First-principles data

Within PBE+D3, cubic perovskite barium metastannate is found to have a static permittivity of 23. In experiments on it, the static permittivity is 18 (cubic perovskite). alpha-SnSe (space group Pnma) was studied in HSE, where its electronic permittivity equals 13.4. Experiment gives SnSe (Pnma) an electronic permittivity of 18 (single crystal, along b, 295 K, far-infrared reflectance). Within vdW-DF3-opt2, CeRhAs (space group Pnma) is found to have a bulk modulus of 107 GPa. In the lab, CeRhAs (Pnma) shows a bulk modulus of 70 GPa (250 K, synchrotron powder XRD in a diamond anvil cell to 2.5 GPa). austenitic Ni2MnGa was studied in revPBE+D3, where its net moment equals 1.0 μB per atom. In experiments on it, the saturation moment per atom is 1.04 μB (L21, spontaneous magnetisation at 4.2 or 5 K). Within HSEsol, cubic vacancy-ordered double perovskite rubidium hexaiodotellurate(IV) is found to have a volume of 43 Å³ per atom. B1 rubidium bromide was studied in GGA-PBE, where its highest phonon at Γ with LO-TO splitting equals 116 cm⁻¹ and its LO phonon at Γ equals 116 cm⁻¹. Experimentally, RbBr (Fm-3m) has a zone-centre LO phonon of 129 cm⁻¹. β-uranic oxide was studied in r2SCAN+D4, where its volume equals 15 Å³ per atom. As measured, UO3 (Pm-3m) has a volume of 18.06 Å³/atom (diffraction). tetragonal CsO2 (space group I4/mmm) was studied in GGA-PBE, where its spin moment of O equals 0.32 μB. spinel trisilicon tetranitride was studied in revPBE+D3, where its energy of formation equals -1.1 eV per atom. Measurements on it find a formation enthalpy of -776 kJ/mol (powder, oxide melt drop solution calorimetry). Within PBE+D3, Heusler LiPd2Ge (space group Fm-3m) is found to have a volume of 13 Å³ per atom. Within HSEsol, pyrite-type MnTe2 (space group Pa-3) is found to have a spin moment of Mn of 4.49 μB. Experiment gives it an ordered moment of 5 μB (cubic, for Mn, 4.2 K). delta-AuSn (space group P63/mmc) was studied in optB86b-vdW, where its volume equals 23 Å³ per atom. As measured, it has a volume of 22.35 Å³/atom (diffraction). Within r2SCAN+rVV10, brannerite-type magnesium metavanadate (space group C2/m) is found to have a lattice constant a of 9.247 Å, a lattice constant b of 3.454 Å, a lattice constant c of 6.672 Å and a cell angle β of 113.09 degrees. In the lab, it shows a = 9.296, b = 3.5, c = 6.741 Å (monoclinic brannerite-type, powder XRD, on the paper's own axes). C15 ZrMo2 (space group Fd-3m) was studied in optB88-vdW, where its elastic constant C33 equals 253 GPa, its elastic constant C44 equals 60.4 GPa and its elastic constant C66 equals 60.4 GPa. Within r²SCAN, wurtzite cuprous hydride is found to have a cohesive energy of 3.00 eV per atom. Within LAK, cubic silicon hexaboride is found to have a lattice constant a of 4.148 Å. Experiment gives it a = 4.13 Å (diffraction).